When unstrained BaNbO3 (Pm-3m) is measured, the volume is 13.18 Å³/atom (diffraction).
Task: estimate the MACE-MPA-0 (machine-learned potential) result for cubic perovskite BaNbO3 [Pm-3m] (-2% biaxial strain in the (001) plane).
Answer: volume 13.9 Å3/atom

Task: estimate the PET-OMat-S (machine-learned potential) result for cubic Al3Ni4Ti [Im-3m, #229] (on the lattice of Ni4Al3Sn).
Answer: G_H 52.33 GPa, VRH-averaged elastic modulus E 137.7 GPa, elastic tensor component C11 164.2 GPa, elastic tensor component C12 105.2 GPa, elastic tensor component C44 76.79 GPa and Hill-averaged Poisson ratio 0.316

Q: What does HSE06 give for orthorhombic Ga2In2P3Sb [Amm2, #38] (+1.5% shear strain between [001] and [010]) (remark: doubtful: the step to a band edge, which was taken from another method's bands, may not hold here)?
A: The calculated energy gap is 0.00 eV.

Q: What does PET-OMat-S (machine-learned potential) give for rhombohedral AlCu2Ni2 [R-3m, #166]?
A: The volume is 11.9 Å3/atom.

Task: estimate the PBEsol result for Ge5Si [Imm2] (-2% uniaxial strain along [100]).
Answer: strain energy 3.821 meV atom⁻¹ and uniaxial normal stress (compression negative) -2.752 GPa

As measured, Sb2Te3 (R-3m) has a formation enthalpy of -14 kcal/mol (reduced to 298 K from high-temperature data, EMF).
Task: estimate the PET-OMat-S+D3(BJ) (machine-learned potential) result for β-diantimony tritelluride [C2/m, #12].
Answer: ΔE_f -0.08 eV atom⁻¹

Task: estimate the RPBE result for tetragonal MnO6Sr2Ti [P4/mmm, #123] (remark: not the ground state).
Answer: largest local spin magnetic moment μ_spin 2.769 μ_B

Q: What does SCAN give for a free-standing 2D crystal of CdI2 (cadmium diiodide)?
A: The E_vac − E_VBM is 6.66 eV.

Task: estimate the PBE result for BaPbO3 [Imma] (-1.5% uniaxial strain along [100]) (remark: doubtful: the gap is so narrow that the bands may be inverted).
Answer: hole effective mass m_h* harmonically averaged over directions 2.334 m_e

Task: estimate the SevenNet-0 (machine-learned potential) result for hexagonal MoN2Ta [P-6m2, #187] (remark: doubtful: it relaxed to a cell whose proportions differ from the given one's by over 8%).
Answer: lowest optical phonon frequency at Γ (imaginary shown as negative) 52.32 cm-1

Q: What does PBE give for tetragonal Cu4Nb5Si4 [I4/m, #87] (-0.5% biaxial strain in the (001) plane)?
A: The perpendicular strain ε_⊥ along the (001) normal is 0.441 %.

Q: What does PBEsol give for a sheet of WReS4?
A: The electronic density of states near the Fermi level (within about 0.2 eV) is 0.524 states/eV per atom.

Q: What does r2SCAN give for rhombohedral AlInSb2 [R3m, #160] (-1% uniaxial strain along [0001])?
A: The m_e* is 0.05 m_e.

Task: estimate the MACE-MPA-0 (machine-learned potential) result for cubic Co2FeSi [Fm-3m, #225] (remark: without LO-TO splitting).
Answer: highest optical phonon frequency at Γ 290 cm-1

Task: estimate the PBEsol result for VW7N8 [P3m1] (+0.75% uniaxial strain along [0001]).
Answer: electronic density of states near the Fermi level (within about 0.4 eV) 0.430 states/eV per atom, strain energy 1.105 meV atom⁻¹ and uniaxial normal stress (compression negative) 4.652 GPa

Task: estimate the r2SCAN+D3(BJ) result for orthorhombic H2TeO4 (metatelluric acid) [P212121, #19].
Answer: m_e* 0.57 m_e

Task: estimate the PBE result for monoclinic GeO12Si2Sn3 [P2, #3] (at 10 GPa).
Answer: calculated direct band gap 1.988 eV

Task: estimate the vdW-DF-C09 result for CdGeTeSe [P-6m2].
Answer: ΔE_f -0.09 eV atom⁻¹

Task: estimate the PBE result for hexagonal Ni2SSe [P-6m2, #187] (+2% uniaxial strain along [1-100]).
Answer: electronic density of states near the Fermi level (within about 0.2 eV) 0.662 states/eV per atom, mean magnitude of the group velocity on the Fermi surface 3.544 10⁵ m/s, strain energy 1.111 meV atom⁻¹ and uniaxial normal stress (compression negative) 1.198 GPa

Q: What does PBEsol give for orthorhombic Co2InNi [Cmmm, #65]?
A: The ΔE_f is 0.25 eV atom⁻¹.

Q: What does bond-order (force field) give for zinc blende ZnTe (+1% biaxial strain in the (001) plane, other dimensions held)?
A: The strain energy is 2.024 meV atom⁻¹ and the average in-plane stress (tensile positive) is 1.158 GPa.

Task: estimate the PBE result for rhombohedral Li2NbO6Ta [R-3, #148] (+0.75% uniaxial strain along [1-100]).
Answer: mean ε_trans -0.163 %

Task: estimate the PBE result for rhombohedral AsGa5N2P2 [R3m, #160] (+2% uniaxial strain along [0001]).
Answer: calculated energy gap 0.00 eV

Q: What does PBEsol give for cubic Cs2MnF6 (caesium hexafluoromanganate(IV)) [Fm-3m, #225]?
A: The volume is 19.5 Å3/atom.

Q: What does PBE give for MnRuAs [P-62m] (-2% biaxial strain in the (0001) plane)?
A: The electronic density of states near the Fermi level (within about 0.2 eV) is 0.505 states/eV per atom, the spin polarization near E_F is -11.78 %, the largest local spin magnetic moment μ_spin is 3.516 μ_B and the average in-plane stress (tensile positive) is -5.837 GPa.

Task: estimate the PBEsol result for trigonal Cd4S3Te [P3m1, #156] (-1.2% biaxial strain in the (0001) plane).
Answer: a-axis length 4.184 Å, c-axis length 14.04 Å, theoretical density 5.255 g cm⁻³, average nearest-neighbor distance ⟨d_NN⟩ 2.550 Å, shortest Cd nearest-neighbour distance 2.502 Å and longest Cd bond length in the first coordination shell 2.801 Å

Q: What does MACE-MPA-0 (machine-learned potential) give for Zr5Bi3P [P63/mcm]?
A: The volume is 22.1 Å3/atom.

Task: estimate the PBEsol result for hexagonal CuGa2N4Si [P-6m2, #187] (+1.5% biaxial strain in the (0001) plane).
Answer: a-axis length 3.237 Å, c-axis length 9.251 Å, theoretical density 5.679 g cm⁻³, average nearest-neighbor distance ⟨d_NN⟩ 1.910 Å, shortest N nearest-neighbour distance 1.869 Å and longest N bond length in the first coordination shell 1.959 Å

Task: estimate the r2SCAN result for hexagonal HfNi2Sb [P63/mmc, #194] (remark: doubtful: it includes the strain energy of another functional's geometry).
Answer: ΔE_f -0.55 eV atom⁻¹

Task: estimate the PBE result for tetragonal Rb2AgBiCl6 (rubidium silver bismuth chloride) [P4/mmm, #123].
Answer: ΔE_f -1.29 eV atom⁻¹

Q: What does PET-MAD-S 1.6 (machine-learned potential) give for tetragonal Al10MoTi2W3 [P4mm, #99]?
A: The volume is 15.2 Å3/atom.

Q: What does MACE-MPA-0 (machine-learned potential) give for orthorhombic As4SbTaZn2 [Pmm2, #25]?
A: The volume is 25.5 Å3/atom.